First-principles data

orthorhombic GaAl2As3 (010) surface (Imm2), 12.1 Å film by DFT-PBEsol → calculated lowest direct bandgap 1.526 eV
zinc-blende GaAs (F-43m), (110) surface, 8.0 Å film by DFT (LDA) → calculated lowest direct bandgap 1.343 eV; vs measured: bulk GaAs (zincblende, F-43m): band gap = 1.4 eV
rhombohedral B2O3 (R-3c), atomically thin sheet, 4 layers by SCAN → calculated lowest direct bandgap 5.909 eV
trigonal ordered In0.5Al0.5P (11-20) surface (P3m1), 6.0 Å film by DFT-PBEsol → calculated lowest direct bandgap 1.361 eV; vs measured: In0.5Al0.5P (zincblende random alloy, F-43m): smallest direct gap = 2.6 eV (film, low-temperature optical absorption)
α-GeSe, atomically thin sheet, 3 layers by rev-vdW-DF2 → calculated lowest direct bandgap 0.913 eV; vs measured: GeSe (Pnma): smallest direct gap = 1.52 eV (nanostructure, 4 layers, diffuse reflectance)
orthorhombic ordered Hf0.5Ti0.5O2 (010) surface (P21212), 10.1 Å film by DFT (r2SCAN) → calculated lowest direct bandgap 3.231 eV
monoclinic ordered Ga0.75In0.25N (010) surface (Cm), 8.3 Å film by DFT-PBE → calculated lowest direct bandgap 1.027 eV; vs measured: Ga0.75In0.25N (alloy, P63mc): band gap = 2.55 eV (film, 105 nm, 295 K, optical transmission)
monoclinic Cu2GeS3 (010) surface (Cc), 16.7 Å film by PW91 → calculated lowest direct bandgap 0.447 eV; vs measured: bulk Cu2GeS3 (Cc): band gap = 1.59 eV (exciton photoluminescence)
monoclinic ordered In0.25Ga0.25Al0.5N (010) surface (Cm), 6.5 Å film by PBE0@PBE → calculated lowest direct bandgap 3.425 eV
tetragonal ScSnSe2I (I-4m2) by hybrid DFT (HSE06) → calculated lowest direct bandgap 1.071 eV
trigonal ordered Si0.5Ge0.25Sn0.25 (11-20) surface (P3m1), 8.2 Å film, hydrogen-capped by DFT-PBE → calculated lowest direct bandgap 1.434 eV
GaAl4P5 (Imm2) by HSE06@PBE → calculated lowest direct bandgap 2.338 eV
zinc-blende GaSb (F-43m), (110) surface, 4.3 Å film by HSE06@PBE → calculated lowest direct bandgap 1.853 eV; vs measured: bulk GaSb (F-43m): band gap = 0.8 eV (80 K, optical absorption edge)
rhombohedral K4ZnP2 (11-20) surface (R-3m), 5.6 Å film by HSE06@PBE → calculated lowest direct bandgap 1.113 eV
trigonal B2NP (11-20) surface (P3m1), 5.8 Å film by DFT-PBE → calculated lowest direct bandgap 1.071 eV
Janus SnSSe (P3m1) by PBE0@PBE → calculated lowest direct bandgap 2.662 eV